Experiment gives unstrained ZnS (phase not stated) a hole mass of 0.58 m_e. With r2SCAN, we obtain for 6H-ZnS (+3% uniaxial strain along [11-20]) a directionally averaged hole effective mass (harmonic mean) of 0.446 m0, a strain energy per atom of 5.124 meV per atom and a uniaxial tensile stress (negative in compression) of 2.788 GPa.
In experiments on ZnTe (F-43m), the Poisson's ratio is 0.31, the longitudinal speed of sound is 3.8 km/s (298 K) and the Debye temperature is 230 K (calorimetric, low-temperature heat capacity). With r2SCAN, we obtain for ZnTe [R3m] a second-order elastic constant C33 of 99.29 GPa, a second-order elastic constant C44 of 20.96 GPa, a Voigt-Reuss-Hill Poisson ratio ν_VRH of 0.284, a polycrystalline P-wave velocity of 3.844 km/s, a transverse elastic wave velocity in the polycrystal of 2.109 km/s and a Debye temperature Θ_D from the average sound velocity of 229.0 K.
With PBEsol, we obtain for Ta₃Pb₃C₄Ge₂ [Pmm2] a ρ of 9.620 g/cm^3, an average nearest-neighbor distance of 2.259 angstrom, an a of 3.549 angstrom, a b of 3.653 angstrom, a lattice parameter c of 18.08 angstrom and an average Ta-site bond length (first coordination sphere) of 2.250 angstrom.
Calculations on Nb₂W₃Mo₄ [P-3m1] with WC yield a density of states within about 0.2 eV of the Fermi energy of 0.428 states/eV per atom.
Calculations on B2 IrAl [Pm-3m] (+1.5% biaxial strain in the (111) plane) with HSE06 yield a cell volume per atom of 14 Å³ per atom.
Calculations on CdGa4As4Se [R3m] with PBEsol yield a cell volume per atom of 24 Å³ per atom.
Calculations on Mg3S2Se [P-4m2] with PBEsol (remark: doubtful) yield a directionally averaged hole effective mass (harmonic mean) of 1.116 m0.
When MgTe (F-43m) is measured, the band gap is 3.5 eV (quoted in the Experimental column of Table 1). Calculations on MgTe [F-43m] with r2SCAN yield a calculated energy gap of 3.1 eV.
Calculations on D024 TiPt3 [P63/mmc] (+1% biaxial strain in the (0001) plane) with PET-OMAD-S (machine-learned potential) yield a strain energy per atom of 3.990 meV per atom and an average in-plane stress (σ_xx + σ_yy)/2 (tensile > 0) of 4.215 GPa.
Calculations on AlO [P41212] with r2SCAN yield a K_0 of 107 GPa.
Calculations on InGa₃Tl₄Se₈ [P3m1] with HSE06+D3 yield a cell volume per atom of 29 Å³ per atom.
With r²SCAN+D3(BJ), we obtain for AuScO₂ [R-3m] a directionally averaged hole effective mass (harmonic mean) of 0.393 m0.